Calculated properties

Task: estimate the PET-OMAD-S (machine-learned potential) result for tetragonal La2AgZnSb4 (space group P-4m2, #115) (remark: without LO-TO splitting).
Answer: highest phonon wavenumber at q = 0 (without LO–TO splitting) 153 cm^-1

Task: estimate the r2SCAN result for GaAlNP (space group P3m1).
Answer: modulus of rigidity (Hill average) 58.02 GPa, polycrystalline Young's modulus (Hill) 148.9 GPa, C11 177.4 GPa, C12 82.73 GPa, C13 61.06 GPa and C33 278.4 GPa

In experiments on unstrained PbCl2 (orthorhombic, Pnma), the band gap is 4.88 eV (298 K).
Task: estimate the PBE0@PBE result for tetragonal plumbous chloride (space group P42/mnm, #136) (lattice fixed to that of PbBr2).
Answer: theoretical minimum direct energy gap 4.965 eV

Task: estimate the PBE result for cubic V6SnGe (space group Pm-3, #200) (+3% isotropic strain within the (001) plane).
Answer: volume 14.9 A^3/atom

As measured, KI (Fm-3m) at ambient pressure has a volume of 44.09 Å³/atom (diffraction).
Task: estimate the PBE result for cubic potassium iodide (space group Fm-3m, #225) (at 2 GPa).
Answer: volume 40.2 A^3/atom

Task: estimate the r2SCAN result for AgInI2 (space group I4/mcm) (+2% biaxial strain in the (110) plane).
Answer: out-of-plane strain ε⊥ for the (110) orientation -1.631 %

Q: What does HSE06@PBE give for Ag2PdBr4 (space group P4/mmm) (on the lattice of K2PdBr4)?
A: The theoretical electronic band gap is 2.22 eV.

Task: estimate the SevenNet-0 (machine-learned potential) result for MgHfTiO5 (space group Amm2) (-2% biaxial strain in the (100) plane).
Answer: E_strained − E_unstrained 10.22 meV per atom and ⟨σ∥⟩ (tension positive) -6.643 GPa

Experiment gives unstrained AlP (zincblende, F-43m) a zone-centre TO phonon of 440 cm⁻¹.
Task: estimate the PBEsol result for B3 aluminum monophosphide (+3% isotropic strain within the (111) plane) (remark: without LO-TO splitting).
Answer: highest phonon wavenumber at q = 0 (without LO–TO splitting) 422 cm^-1

Task: estimate the r2SCAN result for LiCo2F7 (space group C2/c).
Answer: net spin moment 0.00 μ_B/atom

Q: What does LDA give for tetragonal NaLiI6O16 (space group P-4, #81) (+1.6% isotropic strain within the (100) plane) (remark: doubtful: the cells may differ in a second way, such as a distortion that only some of them made, so their differences needn't come from the stated change)?
A: The theoretical electronic band gap is 3.00 eV.

Q: What does PBEsol give for rhombohedral CoCuSi4 (space group R-3m, #166) (at 4 GPa)?
A: The lattice parameter a is 3.823 angstrom, the lattice constant c is 18.65 angstrom, the density is 4.958 g/cm³, the ⟨dNN⟩ is 2.294 angstrom, the distance from cobalt to the closest atom in its first coordination shell is 2.257 angstrom and the longest Co–X distance (X = first-shell neighbor) is 2.312 angstrom.